Computed values

r2SCAN meta-GGA run on PbHfO3 (Ima2) finished: hole effective mass in the heaviest direction = 1.64 mₑ, vertical energy spacing from the valence band edge to the next band below = 0.56 eV, minimum interband spacing to the next-higher band over near-edge electron states = 1.37 eV, minimum VB1–VB2 splitting over states near the VBM = 0.44 eV, energy of the lowest opposite-spin conduction state above the conduction band minimum = 0.00 eV, energy separation between the VBM and the opposite-spin valence band edge = 0.00 eV
r2SCAN meta-GGA run on 1T-Nb2CS2 (P-3m1) finished: volume = 17 Å³ per atom [measured: volume 15.82 Å³/atom (diffraction)]
r2SCAN meta-GGA run on AgGaSe2O6 (P-3m1, trigonal) finished: volume = 16 Å³ per atom
HSE06 hybrid DFT run on PbClF (P-62m, hexagonal) finished: theoretical bandgap = 4.3 eV [measured: PbClF (P4/nmm): optical gap 4.59 eV (single crystal, transmission edge)]
an independent-particle absorption spectrum (r2SCAN, shifted to HSE06's gap) run on NbOBr2 (P-1, triclinic) finished: high-frequency dielectric constant ε∞ in the independent-particle approximation = 5.73, independent-particle birefringence Δn in the long-wavelength limit = 0.414, index of refraction n(λ → ∞) at the independent-particle level = 2.39, theoretical optical absorption edge minus bandgap = 0.32 eV
r2SCAN meta-GGA run on CaIrH3 (Pm-3m) finished: ρ(300 K) for 8 nm × 8 nm wire from r2SCAN = 4.2 micro-ohm cm
r2SCAN+rVV10 run on Y2O2Se (P-3m1, trigonal) finished: formation energy = -3.5 eV atom⁻¹
r2SCAN+rVV10 run on YSeS (Cmcm) finished: energy width ΔE of the transparent range above the lowest plasmon resonance = 0.00 eV, photon-energy span of the hyperbolic band = 2.25 eV, chroma √(a*² + b*²) = 18, CIELAB lightness = 67, CIE a* = -5, b* = 18
phonons alone in r2SCAN, at 300 K run on Tc2MoGe (Fm-3m, cubic) finished: electron mean free path λ (300 K) = 3.6 nm
HSE06 hybrid DFT run on LuTiTaO6 (P3) finished: magnetization M = 0.0 Bohr magnetons per atom
DD-r2SCANH with spin-orbit coupling run on Rb2CaTe2O6 (R-3m, rhombohedral) finished: theoretical bandgap = 6.5 eV
r2SCAN+D4 run on CuGaBr2Cl2 (C2) finished: theoretical bandgap = 2.2 eV
r2SCAN meta-GGA run on Li2BaHgSb2 (P3m1) finished: mass per unit volume = 6.09 g/cm^3, ΔE vs. competing phases = 14 meV per atom, cohesive energy (E_coh) = 2.58 eV atom⁻¹, total density of states (TDOS) at EF = 0.01 per eV per atom
r2SCAN+rVV10 run on SmOAt (P4/nmm, tetragonal) finished: formation energy = -2.9 eV atom⁻¹
HSE06 hybrid DFT run on AlBiTeO6 (P-31c, trigonal) finished: theoretical bandgap = 3.9 eV
r2SCAN meta-GGA run on antifluorite Rh2P finished: ρ(300 K) for 8 nm × 8 nm wire from r2SCAN = 15.9 micro-ohm cm